Computed values

DFT (r2SCAN) run on Ti₃HfO₈ (Immm) finished: V/N = 11 Å³ per atom
DFT-PBEsol run on spinel MgIn2O4 (Fd-3m) finished: V/N = 13 Å³ per atom
DFT-PBEsol run on Pb₃GeSi₈ (Cm) finished: V/N = 24 Å³ per atom
DFT-PBE run on Rb2KScH6 (Fm-3m) finished: V/N = 19 Å³ per atom
DFT-PBE run on L12 PtNi3 (Pm-3m) finished: V/N = 12 Å³ per atom
PET-OMat-S (machine-learned potential) run on Al₂ScY₃N₆ (C2) finished: V/N = 12 Å³ per atom
DFT (r2SCAN) run on Al₅Ga₃Sb₇As (P1) finished: V/N = 28 Å³ per atom
MACE-MPA-0 (machine-learned potential) run on GeTiO₄ (Pmmm) finished: V/N = 10 Å³ per atom
PET-MAD-S 1.6 (machine-learned potential) run on RuNi2Si6 (Immm) finished: V/N = 14 Å³ per atom
PBE+D3(BJ) run on Te₇Se₅ (P1) finished: V/N = 29 Å³ per atom
MACE-MPA-0 (machine-learned potential) run on CaPbTi2O6 (Pmm2) (remark: doubtful: it relaxed to a cell whose proportions differ from the given one's by over 8%) finished: V/N = 14 Å³ per atom
DFT-PBEsol run on Co2HfSi2 (I4/mmm) finished: V/N = 13 Å³ per atom
DFT-PBE run on PbAg₃ (Fm3̄m) finished: V/N = 21 Å³ per atom
PET-OMat-S (machine-learned potential) run on TaTe₄ (P4/mcc) finished: V/N = 30 Å³ per atom; vs experiment: TaTe4 (P4cc): volume 28.89 Å³/atom (diffraction)
DFT (LDA) run on Cd4SSeTe2 (Pmm2) finished: V/N = 30 Å³ per atom
PBEsol+D3(BJ) run on K4ZnAsP (R3m) finished: V/N = 32 Å³ per atom